DFT results

| Crystal | Symmetry | Case | Theory | Remark | Result | observed |
|---|---|---|---|---|---|---|
| PtSn₂S₃Se₃ | Cm | neutral vacancy on the Se sublattice (site 1 of 3), supercell size: 36 atoms | PBE0 | - | computed largest gap near EF 1.970 eV; computed energy of the lowest unoccupied state relative to the highest occupied state 1.970 eV | - |
| PtCs₂C₂ | P3̄m1 | neutral vacancy on the C sublattice, supercell size: 30 atoms | HSE06@PBE | - | computed largest gap near EF 1.468 eV; computed energy of the lowest unoccupied state relative to the highest occupied state 1.468 eV; net spin magnetic moment per cell 2 μB; largest atomic spin magnetic moment 0.338 μB | - |
| Sn₃ZnO₄ | I4mm | - | PBE+D3(BJ) | - | computed largest gap near EF 1.297 eV; computed energy of the lowest unoccupied state relative to the highest occupied state 1.297 eV | - |
| nitratine (NaNO3) | R-3c | - | DFT-PBE | - | computed largest gap near EF 3.037 eV; computed energy of the lowest unoccupied state relative to the highest occupied state 3.037 eV | - |
| Ga2Al2PAs3 | P1 | neutral Ga-on-As antisite (site 3 of 3), 32-atom cell | DFT-r2SCAN | - | computed largest gap near EF 0.340 eV; computed energy of the lowest unoccupied state relative to the highest occupied state 0.142 eV | - |
| orthorhombic CrLaO₃ | - | - | B3LYP | not the ground state | computed largest gap near EF 3.694 eV; computed energy of the lowest unoccupied state relative to the highest occupied state 3.694 eV; largest atomic spin magnetic moment 2.753 μB | band gap 3.21 eV (powder), ordered moment 2.8 μB (perovskite, for Cr) |
| AlLiO₂ | P4₁2₁2 | - | mBJ | - | computed largest gap near EF 6.862 eV; computed energy of the lowest unoccupied state relative to the highest occupied state 6.862 eV | - |
| BN | P6̄m2 | neutral vacancy on the B sublattice (site 2 of 2), supercell size: 36 atoms | DFT (LDA) | doubtful: the moment doesn't fit the electron count, so bands are partly filled on this k-mesh | computed largest gap near EF 3.596 eV; computed energy of the lowest unoccupied state relative to the highest occupied state 0.000 eV | undoped BN (P-6m2): optical gap 6.04 eV (deep-UV cryogenic micro-photoluminescence of the exciton) |
| Bi₂Si₃O₉ | P6₃/m | - | HSE06@PBE | - | computed largest gap near EF 4.863 eV; computed energy of the lowest unoccupied state relative to the highest occupied state 4.863 eV | - |
| 2H-WS₂ | - | at a (0001) biaxial strain of +4.5% | DFT-HSE06 | - | computed largest gap near EF 0.789 eV; computed energy of the lowest unoccupied state relative to the highest occupied state 0.789 eV | unstrained WS2 (2H, P63/mmc): band gap 1.35 eV (single crystal, 300 K, indirect, optical absorption) |
| CaCl2-type TiO₂ | - | In incorporated on the Ti sublattice, 1-in-8 doping, with -1.2% equibiaxial strain parallel to (100) | DFT-PBEsol | - | computed largest gap near EF 1.998 eV; computed energy of the lowest unoccupied state relative to the highest occupied state 0.000 eV | undoped TiO2 (phase not stated): band gap 3.0 eV (bulk) |
| CdI2-type MgBr₂ | - | at a (0001) biaxial strain of -0.5% | DFT-HSE06 | - | computed largest gap near EF 5.668 eV; computed energy of the lowest unoccupied state relative to the highest occupied state 5.668 eV | unstrained MgBr2 (P-3m1): band gap 8.2 eV |
| ordered In₀.₅Al₁.₅O₃ | R3 | - | DFT-r2SCAN | - | computed largest gap near EF 4.467 eV; computed energy of the lowest unoccupied state relative to the highest occupied state 4.467 eV | - |
| Zr3Hf3N8 | Imm2 | neutral Hf vacancy (6-fold site), 28-atom cell | DFT-r2SCAN | - | computed largest gap near EF 0.565 eV; computed energy of the lowest unoccupied state relative to the highest occupied state 0.000 eV | - |
| Cs₃As₅O₉ | P31m | neutral vacancy on the As sublattice (site 2 of 2), supercell size: 34 atoms | vdW-DF-C09 | - | computed largest gap near EF 2.483 eV; computed energy of the lowest unoccupied state relative to the highest occupied state 0.390 eV | - |
| WZrLi₂O₆ | R3 | Mo incorporated on the W sublattice, substitution level 1/4 | HSE06@PBE | - | computed largest gap near EF 4.681 eV; computed energy of the lowest unoccupied state relative to the highest occupied state 4.681 eV | - |